Simulation summary

* BaCuGaP2 [Cccm]: r²SCAN ΔH_f -0.73 eV/atom
* Ga3P4 [P3]: r²SCAN+rVV10 ρ 3.99 g/cc, energy relative to the most stable decomposition products 48 meV per atom, cohesive energy per atom 3.72 eV/atom
* MgFeAs [P4/nmm]: r²SCAN maximum local magnetic moment 2.90 Bohr magnetons, μ_0M_s 0.00 T, absolute DOS spin polarization at E_F 0.00 %, energy gain of the FM state over the most stable alternative spin configuration -13 meV per magnetic atom
* FeAlB4 [P6/mmm]: r²SCAN maximum local magnetic moment 2.78 Bohr magnetons, μ_0M_s 0.00 T, absolute DOS spin polarization at E_F 0.00 %, energy gain of the FM state over the most stable alternative spin configuration -19.8 meV per magnetic atom
* CaAg2WS4 [P-1]: r²SCAN calculated direct band gap 0.92 eV
* α-Co2P2O7 [P21/c]: r²SCAN+U volume 11.1 Å^3/atom; vs experiment: Co2P2O7 (C2/m): volume = 11.36 Å³/atom (298 K, diffraction)
* CuGa2O4 [Imma]: r²SCAN+U (remark: the magnetic order is undecided) maximum local magnetic moment 0.70 Bohr magnetons, μ_0M_s 0.05 T, energy gain of the FM state over the most stable alternative spin configuration -12 meV per magnetic atom
* Fe4AlGeSi3 [P4mm], double counting: fixed, bands: r2scan, kelvin: 600: r²SCAN+DMFT at 600 K with a fixed double counting, paramagnetic paramagnetic DMFT band gap 0.0 eV, m*/m_band (DMFT) 1.22, γ per formula unit (DMFT) 4.1 mJ/(mol K²), largest long-time local moment (z component, paramagnetic DMFT) 0.09 Bohr magnetons, maximum instantaneous local moment along a single axis (DMFT) 1.59 Bohr magnetons
* MnCoAl2 [Cmcm]: r²SCAN volume 13.2 Å^3/atom
* wolframite-type MgMoO4 [P2/c]: the RPA on formation and cohesion (on r²SCAN's orbitals) RPA formation energy -2.39 eV/atom, RPA cohesive energy 5.31 eV/atom; vs experiment: MgMoO4 (monoclinic, C2/m): formation enthalpy = -1400.4 kJ/mol (298 K)
* Ti4MnInGa2 [Pmmm]: r²SCAN bulk modulus 104 GPa
* CdZn2TeSe2 (010) [Cc]: r²SCAN+rVV10 surface energy σ 0.45 J/m^2
* Sc2GaTiO6 [Ibca]: r²SCAN+U maximum local magnetic moment 0.67 Bohr magnetons, μ_0M_s 0.00 T, energy gain of the FM state over the most stable alternative spin configuration -10 meV per magnetic atom
* W3C2 [P63/mcm]: r²SCAN volume 11.7 Å^3/atom
* Cr2RuSb6 [P21/c]: r²SCAN+rVV10 maximum local magnetic moment 2.74 Bohr magnetons, energy gain of the FM state over the most stable alternative spin configuration -103 meV per magnetic atom
* Sr2In3N2 [Cmcm]: r²SCAN ρ 6.18 g/cc, energy relative to the most stable decomposition products 39 meV per atom, cohesive energy per atom 3.44 eV/atom, D(E_F) 0.09 per eV per atom
* Si3S7 [P-1]: r²SCAN+rVV10 volume 24.9 Å^3/atom
* CoInSn2 [Imma]: r²SCAN volume 21.6 Å^3/atom
* Co2Sc2Se5 [R-3m]: r²SCAN+rVV10 ρ 5.03 g/cc, energy relative to the most stable decomposition products 171 meV per atom, cohesive energy per atom 4.61 eV/atom, D(E_F) 0.46 per eV per atom
* Th3P4-type Th3As4: HSE calculated band gap 0.59 eV; vs experiment: band gap = 0.43 eV (experimental value quoted from the Gmelin handbook)
* OsGa2 [I4/mmm]: r²SCAN+rVV10 (remark: without spin-orbit coupling) calculated band gap 0.00 eV
* LiLa4MoRe2O12 (112) [P-1]: r²SCAN surface energy σ 1.24 J/m^2
* Ag2CdSiSeS3 [Cm]: r²SCAN volume 23.0 Å^3/atom
* Zn2Ga2O5 [Pmc21]: r²SCAN ΔH_f -1.88 eV/atom
* Bi2SnO6 [P312]: AFQMC on cohesion (with the RPA's size correction) E_coh (AFQMC) 4.08 eV/atom, fraction of the cohesive energy due to electron correlation 62 %
* TiVS2 [P63/mmc]: r²SCAN ΔH_f -1.43 eV/atom
* FePdF4 [Cmmm]: r²SCAN+U calculated direct band gap 1.63 eV
* TaWO5 [P21/c]: r²SCAN+U volume 11.8 Å^3/atom
* ScTi3N5 [Cmc21]: r²SCAN ΔH_f -1.76 eV/atom
* LiFeAsO4 [Pc]: r²SCAN+U volume 13.1 Å^3/atom
* Co2Si [I4/mcm]: r²SCAN shear modulus of elasticity 98 GPa, E-modulus 255 GPa; vs experiment: Co2Si (Pnma): Young's modulus = 150 GPa
* Mn4SiO10 [P42/m]: r²SCAN+U calculated band gap 0.94 eV